| Crystal | Symmetry | System | Theory | Remark | Result | observed |
|---|---|---|---|---|---|---|
| AgTe | F-43m | - | GGA-PBE | - | mass per unit volume 6.161 g cm⁻³; mean NN distance 2.742 angstrom; unit cell dimension a 6.332 angstrom; mean Te-site bond distance (CN = 4) 2.742 angstrom | AgTe (empressite, Pnma): density = 7.61 g/cm³ |
| Ba$_{4}$InNbO$_{8}$ | C2/m | at 12 GPa | r²SCAN | - | atomic volume 15 Å3/atom | - |
| TiO$_{2}$-II | Pbcn | +1.2% biaxial strain in the (010) plane | GFN1-xTB (tight binding) | - | total energy per atom referenced to zero strain 2.290 meV per atom; direction-averaged in-plane stress σ$_{ip}$ (positive for tension) 3.284 GPa | - |
| NaCrO2 | C2/m | -3% biaxial strain in the (001) plane | GGA-PBEsol | doubtful | conduction-band effective mass 1.66 m_e | - |
| ZrPtSi | Pnma | +5.4% shear strain between [001] and [010] | optB88-vdW | - | total energy per atom referenced to zero strain 15.77 meV per atom; shear stress σ$_{s}$ 5.560 GPa | - |
| Ta$_{2}$NbSbO$_{10}$ | Amm2 | - | PET-MAD-S 1.6 (machine-learned potential) | - | atomic volume 17 Å3/atom | - |
| HgInGaTe4 | Aem2 | - | optB88-vdW | doubtful: the gap is so narrow that the bands may be inverted | hole effective mass (harmonic mean over directions) 0.481 m_e | - |
| GeSc$_{2}$SeTe$_{3}$ | - | free-standing 2D crystal | HSEsol | doubtful | electron affinity 4.6 eV | - |
| gamma-TiAl | P4/mmm | - | r²SCAN | - | electronic density of states near the Fermi level (within about 0.2 eV) 0.781 states/eV per atom; Fermi velocity averaged over the Fermi surface 4.153 10⁵ m/s; energy difference ΔE with respect to the P3m1 phase -345.3 meV per atom | - |
| CdF$_{2}$ | P4$_{2}$/mnm | - | LDA | - | heat of formation -2.3 eV atom⁻¹ | CdF2 (Fm-3m): formation enthalpy = -697.1 kJ/mol (298 K) |
| Pb$_{4}$C$_{3}$Ge | P3m1 | - | GGA-PBE | - | electronic density of states near the Fermi level (within about 0.2 eV) 0.310 states/eV per atom | - |
| Al3B3N5P | Amm2 | - | LDA | - | hole effective mass (harmonic mean over directions) 1.251 m_e | - |
| TaNbN$_{2}$ | P3m1 | - | MACE-MPA-0 (machine-learned potential) | - | K$_{0}$ 227 GPa | - |
| Y$_{2}$GeHfO$_{7}$ | Cm | - | MACE-MPA-0 (machine-learned potential) | - | lowest ω$_{opt}$(Γ) (< 0 if imaginary) 93.94 cm^-1 | - |
| FePt$_{2}$Ni$_{9}$ | P4/mmm | - | LDA | - | magnetic moment per atom 0.8 μB per atom | - |
| BaCaZr$_{2}$O$_{6}$ | Imm2 | -1.5% uniaxial strain along [100] | rigid-ion Morse (force field) | - | total energy per atom referenced to zero strain 2.228 meV per atom; uniaxial stress (+ tensile, − compressive) -3.413 GPa | - |
| HfSSe | - | free-standing 2D crystal | MS2 | doubtful: the k-points may have missed a band edge, or a crossing of bands | conduction-band effective mass 1.02 m_e | - |
| Ba$_{2}$S$_{3}$ | I4$_{1}$md | - | HSE06@PBE | - | theoretical direct band gap 2.638 eV | - |
| WTaC$_{2}$ | P4/mmm | - | rSCAN | - | atomic volume 11 Å3/atom | - |
| rock-salt SnSb | Fm-3m | +0.5% uniaxial strain along [001] | GGA-PBEsol | - | atomic volume 28 Å3/atom | unstrained SnSb (Fm-3m): volume = 28.79 Å³/atom (diffraction) |
| Pb$_{2}$Si$_{4}$CGe$_{5}$ | P3m1 | at 3 GPa | r2SCAN+rVV10 | - | electronic density of states near the Fermi level (within about 0.4 eV) 0.317 states/eV per atom | - |
| BN | P6$_{3}$/mmc | - | rVV10 | - | lowest ω$_{opt}$(Γ) (< 0 if imaginary) 36.09 cm^-1 | - |
| NaBaZrBiO$_{6}$ | F-43m | -2.4% biaxial strain in the (001) plane | GGA-PBE | doubtful | hole effective mass (harmonic mean over directions) 1.444 m_e | - |
| MgLaTl | P-62m | - | GGA-PBE | doubtful | electronic density of states near the Fermi level (within about 0.2 eV) 0.271 states/eV per atom | - |
| NiPS$_{3}$ | C2/m | +4.5% shear strain between [100] and [010] | PBE+D3(BJ) | - | magnetic moment per atom 0.0 μB per atom | - |
| CaIn | Pm-3m | +2% uniaxial strain along [111], other dimensions held | r²SCAN | - | electronic density of states near the Fermi level (within about 0.2 eV) 0.450 states/eV per atom; Fermi velocity averaged over the Fermi surface 9.594 10⁵ m/s; total energy per atom referenced to zero strain 2.760 meV per atom; uniaxial stress (+ tensile, − compressive) 1.602 GPa | - |
| YInN$_{2}$ | P3m1 | - | GGA-PBEsol | - | atomic volume 13 Å3/atom | - |
| MnAs | P6$_{3}$/mmc | started as wurtzite | GGA-PBEsol | not the ground state | atomic volume 19 Å3/atom | MnAs (Pnma): volume = 16.73 Å³/atom (diffraction) |
| B$_{6}$N$_{5}$Sb | Cm | - | r²SCAN | - | electronic density of states near the Fermi level (within about 0.4 eV) 0.142 states/eV per atom | - |
| W$_{2}$SSe$_{2}$Te | P3m1 | P3m1 order with 5% unlike pairs | r²SCAN | doubtful: it includes the strain energy of another functional's geometry | heat of formation -0.5 eV atom⁻¹ | - |
| vacancy-ordered double perovskite Cs$_{2}$SnI$_{6}$ | - | +1.5% biaxial strain in the (001) plane | PET-MAD-S 1.6 (machine-learned potential) | - | atomic volume 45 Å3/atom | unstrained Cs2SnI6 (Fm-3m): volume = 43.67 Å³/atom (293 K, diffraction) |
| Fe$_{2}$O$_{3}$ | R-3c | +2% biaxial strain in the (0001) plane | GGA-PBEsol | - | unit cell dimension a 4.806 angstrom; lattice constant c 12.90 angstrom; mass per unit volume 6.166 g cm⁻³; mean NN distance 1.886 angstrom; shortest bond length from Fe to its first coordination sphere 1.886 angstrom; first-shell Fe bond distance (max.) 1.950 angstrom | unstrained Fe2O3 (hematite, R-3c): density = 5.2 g/cm³ (298 K) |